When cubic MgPb3Se4 [P-43m, cubic] is calculated with HSE06, the calculated E_g is 1.39 eV.
When triclinic C16H11IO [P1, triclinic] (at 2 gigapascals) is calculated with PET-OMAD-S+D3(BJ) (machine-learned potential), the volume is 9.0 Å^3/atom.
We ran r2SCAN on Mg2AsN3 [Cmc21] and found that its onset energy of strong light absorption (abs. coeff. 10/μm) is 4.606 eV, its spectral reflectance at 589 nm is 13.89 %, its optical constant n at 589 nm is 2.188, its absorption index k at 589 nm is 0.000, its optical constant n at 193 nm is 2.596 and its absorption index k at 193 nm is 0.852.
We ran HISS+SOC on tetragonal V5CoSi2 [P-4m2, tetragonal] and found that its D(E) averaged from about 0.2 eV below to about 0.2 eV above E_F is 0.464 states/eV per atom.
We ran r2SCAN on rhombohedral AlBN2 [R3m, rhombohedral] and found that its volume is 8.2 Å^3/atom.
When trigonal In6N5As [P31m, trigonal] (-2.4% uniaxial deformation along [11-20], cell otherwise fixed) is calculated with BEEF-vdW, the total energy per atom referenced to zero strain is 5.447 meV atom⁻¹ and the uniaxial stress (tension positive) is -3.930 GPa.
When monoclinic Zr2Au4Cd3 [C2/m, monoclinic] is calculated with PBEsol (remark: doubtful: it relaxed to a cell whose proportions differ from the given one's by over 8%), the calculated E_g is 0.00 eV.
We ran r2SCAN on monoclinic Mg2Zr3O8 [C2/m, monoclinic] and found that its volume is 12.9 Å^3/atom.
We ran HSE06 on trigonal Cs3Rb3Bi2 [P3m1, trigonal] (biaxially strained by -0.8% in the (0001) plane) and found that its calculated E_g is 0.29 eV.
When rhombohedral GeSb2Se2Te2 [R-3m, rhombohedral] is calculated with HSE12s, the calculated E_g is 0.00 eV.
We ran r2SCAN on Zr4Fe7Ge6 [Im-3m] (+3% biaxial strain in the (001) plane) and found that its D(E) averaged from about 0.4 eV below to about 0.4 eV above E_F is 0.737 states/eV per atom, its degree of spin polarisation around E_F is -39.52 %, its maximum site-projected spin moment is 2.740 μB, its total energy per atom referenced to zero strain is 12.02 meV atom⁻¹ and its average in-plane normal stress (+ tensile, − compressive) is 4.028 GPa.
When double perovskite Ba2MgUO6 is calculated with r2SCAN, the cell length a is 8.391 Å, the ρ_calc is 7.117 g cm⁻³, the average nearest-neighbor distance ⟨d_NN⟩ is 2.262 Å, the shortest Ba–neighbor distance in the first coordination shell is 2.967 Å and the d_max from Ba to its first coordination shell is 2.967 Å. When it is measured, a = 8.381 Å (experimental value quoted from Galasso).
We ran LDA on Ni2CrSe4 [P-42m] and found that its D(E) averaged from about 0.2 eV below to about 0.2 eV above E_F is 1.074 states/eV per atom.
We ran r2SCAN on L12 TiCo3 [Pm-3m, cubic] ([111] axis strained uniaxially by +1.5%) (remark: doubtful) and found that its calculated E_g is 0.00 eV.
When HgHfN2 [P3m1] is calculated with r2SCAN+D3(BJ)-ATM, the m_h* (harmonic average over directions) is 0.282 m₀.
We ran LC-ωPBE on KTlAu2I4 [I222] and found that its volume is 39.5 Å^3/atom.
When rhombohedral ErCuO3 [R-3c, rhombohedral] is calculated with OFR2 (remark: not the ground state), the D(E) averaged from about 0.2 eV below to about 0.2 eV above E_F is 0.242 states/eV per atom, the degree of spin polarisation around E_F is -2.45 % and the maximum site-projected spin moment is 2.852 μB.
We ran mBJ on rhombohedral sodium chloride [R3m, rhombohedral] and found that its calculated smallest direct gap is 8.876 eV. When NaCl (rock-salt, Fm-3m) is measured, the band gap is 8.5 eV (approximate).
We ran HSE06 on Fe2ZnAl [I4/mmm] (spins ferromagnetic) and found that its magnetization M is 1.31 Bohr magnetons per atom.
When rhombohedral In7GaP5Sb3 [R3m, rhombohedral] (biaxially strained by +1.5% in the (0001) plane) is calculated with optB88-vdW, the calculated E_g is 0.00 eV.
We ran r2SCAN+D3(BJ) on CCl2F2 [Fdd2] (at 3 GPa) and found that its effective mass of electrons is 2.17 m₀.
We ran evGW0@r2SCAN on orthorhombic copper indium sulfide [Fdd2, orthorhombic] (I-4-ordered) and found that its calculated E_g is 0.52 eV. Experiment gives CuInS2 (chalcopyrite, I-42d) a band gap of 1.55 eV (single crystal, optical absorption).
When Ir3Ni2Cu [P3m1] is calculated with LDA, the D(E) averaged from about 0.2 eV below to about 0.2 eV above E_F is 1.355 states/eV per atom.
When tetragonal Ca2Ir4ZnPb3 [P-4m2, tetragonal] is calculated with TM, the D(E) averaged from about 0.2 eV below to about 0.2 eV above E_F is 0.530 states/eV per atom.